| Crystal | Symmetry | Case | observed | Functional | Volume [Å^3/atom] |
|---|---|---|---|---|---|
| Hg7S5Te2 | R3m | - | - | DFT (r2SCAN) | 28.6 |
| Y6In2GaP3 | C2/m | - | - | DFT (r2SCAN) | 25.7 |
| Al2AsSb | P3m1 | +0.5% biaxial strain in the (0001) plane | - | TM | 25.9 |
| GaPO4 | F-43m | - | GaPO4 (P3121): volume = 12.60 Å³/atom (173 K, diffraction) | WC | 19.2 |
| InAlB2As4 | Pmm2 | - | - | PET-OMat-S (machine-learned potential) | 19.7 |
| MoInO4 | Cmmm | - | - | hybrid DFT (HSE06) | 11.9 |
| TiVW2 | F-43m | - | - | DFT (r2SCAN) | 15.3 |
| ordered In0.5Ga0.5P | P3m1 | pressurized to 1.5 GPa | - | GFN1-xTB (tight binding) | 23.6 |
| Y3C | R-3m | - | - | OFR2 | 25.1 |
| Sn2Ge5Pb | R3m | - | - | DFT (r2SCAN) | 28.2 |
| VNi | P4/nmm | - | - | DFT-PBEsol | 11.6 |
| ordered Mg0.5Hg0.5Se | Pmn21 | - | - | DFT-PBEsol | 25.3 |
| delafossite PdCoO2 | - | - | - | DFT-PBEsol | 10.1 |
| SrRuRhAs2 | I-4m2 | - | - | optB88-vdW | 20.2 |
| Ga4NP2As | R3m | - | - | AM05 | 18.5 |
| Ag2ZnPbS4 | I-4 | - | - | DFT (LDA) | 22.2 |
| AtF3 | Cmcm | - | - | rVV10 | 17.8 |
| Ag2HgGeS4 | I-4 | - | - | DFT (r2SCAN) | 23.2 |
| MgGeN2 | I-42d | - | - | DFT (LDA) | 11.5 |
| Cs2Li2ZrSe4 | C222 | - | - | DFT-PBEsol | 30.8 |
| Cd3ZnO4 | Cmmm | - | - | DFT-PBEsol | 12.2 |
| HgBe3S2Se2 | Pmm2 | - | - | MACE-MPA-0 (machine-learned potential) | 18.7 |
| Ba4MgTe5 | R-3m | - | - | DFT (r2SCAN) | 40.1 |
| Ra2AuInO4 | P4/mmm | -0.75% (110) biaxial strain | - | DFT (r2SCAN) | 18.9 |
| In4AlPAs4 | Imm2 | pressurized to 1.5 GPa | - | DFT (r2SCAN) | 26.1 |
| VGe2 | I4/mmm | - | - | BEEF-vdW | 14.9 |
| Ba5Te3SSe | Cm | - | - | DFT (r2SCAN) | 40.2 |
| InAl4P3As2 | R3m | pressurized to 4.5 GPa | - | DFT-PBEsol | 21.2 |
| Hg2GeSiAs4 | I-4 | - | - | DFT (r2SCAN) | 24.7 |
| GaAl5P5As | Cm | pressurized to 2 GPa | - | PET-OMat-S (machine-learned potential) | 20.8 |
| Zr3Zn | Pmmm | - | - | DFT (r2SCAN) | 20.6 |
| GaAlBiSb | Cc | - | - | DFT (r2SCAN) | 30.6 |